Calculated properties

[r2SCAN] yttrium phosphide YP5 in P2_1/m, (10-1)-oriented surface, top layer 2 P, then YP2: change in distance of the outermost P atoms from the slab midplane on relaxation = -0.45 Å
[r2SCAN] BaPtTeO6 in P312, (11-22) surface, ending in O over 2 O: isotropic part of the surface stress tensor (positive for tension) = 0.1 N/m
[r2SCAN] intermetallic Sc3In2Ga in P4/mmm, (001)-oriented surface, top layer In, then Sc and In and, on the other side, top layer Sc, then Ga: averaged surface energy E_surf = 1.53 J m⁻², average isotropic surface stress (positive = tensile) = 0.2 N/m
[r2SCAN] mawsonite (SnFe2Cu6S8), (100)-oriented surface, top layer Cu2S2, then CuFe2S2, from the bulk band edges: E_vac − E_VBM = 5.78 eV
[r2SCAN] zinc-blende SiGe in F-43m, Ga on Si's site next to interstitial H, an ordered alloy: binding energy (Ga_{Si}^{-} + H_{i}^{+} ⇌ (Ga_{Si}-H_{i})^{0}, energy cost of separating the pair) = 0.74 eV, binding energy (Ga_{Si}^{-} + H_{i}^{-} ⇌ (Ga_{Si}-H_{i})^{2-}, energy cost of separating the pair) = -0.32 eV
[r2SCAN] Cu in R-3m, (10-11) surface, ending in Cu over Cu and Cu: change in distance of the outermost Cu atoms from the slab midplane on relaxation = -0.12 Å
[r2SCAN with HSE06 band edges] yttrium cobalt oxide YCo3O6 in C2/m, antisite cobalt on the yttrium sublattice, equilibrated with the crystal's decomposition phases (remark: further charges may be stable): formation energy (EF = Eg/2) = 1.40 eV
[r2SCAN] tetragonal Cr2CuO4 in I4_1/amd: mean atomic volume = 10.0 Å³ per atom [measured: volume = 10.10 Å³/atom (293 K, diffraction)]
[r2SCAN] Ti3AlC4 in Pm-3m, (110) surface, ending in half a plane of Ti2C2 over TiAlC2: specific surface energy = 2.37 J m⁻²
[HSE06] monoclinic HfO2 in P2_1/c, nitrogen–silicon complex (N_{O}–Si_{Hf}) (remark: N_O–Si_Hf(+4) has rearranged away from the named sites): binding energy (N_{O}^{4+} + Si_{Hf}^{0} ⇌ (N_{O}-Si_{Hf})^{4+}, energy cost of separating the pair) = 2.54 eV
[HSE06] ZrSe3 in P21/m, Sb on Se's site, site 2e at 0.61 0.25 0.83: (0/−) acceptor level above the valence band = 0.71 eV, (0/−) acceptor level below the conduction band = 0.33 eV
[r2SCAN+U] indium titanium oxide In2TiO3 in Pnma, (100)-oriented surface, top layer O, then O and In: specific surface energy = 0.33 J m⁻²
[r2SCAN] CsBC3BrF9 in P2_13, (210)-oriented surface, top layer F (out of CsBF2), then F (out of CF4), CF (out of C2F), F (out of 4 F), F, C, F (out of BF), B (out of BF), CsBr2F2, F, CF, 3 F (out of 4 F), C (out of C2F), CF3 (out of CF4), CsBF2, C2F2, CsBF (out of CsBF2) and CF4: specific surface energy = 0.07 J m⁻²
[r2SCAN+rVV10 with HSE06 band edges] C11H16Cl3N5Pd in P-1, N vacancy, site 2i at 0.1 0.8 0.45, in equilibrium with the phases into which the crystal would decompose: formation energy (EF = Eg/2) = 1.73 eV
[r2SCAN with HSE06 band edges] gallium aluminum fluoride GaAlF6 in R-3, sulfur dopant on a fluorine site (remark: further charges may be stable): unpaired-electron count n_unp at a net charge of +3 = 0.00, unpaired-electron count n_unp at a net charge of +1 = 0.00, unpaired-electron count n_unp at a net charge of 0 = 1, unpaired-electron count n_unp at a net charge of -1 = 0.00
[HSE06] ZnBa2TeO6 in R-3m, (0001)-oriented surface, top layer half a plane of Zn, then Ba, from the bulk band edges: E_vac − E_VBM = 5.67 eV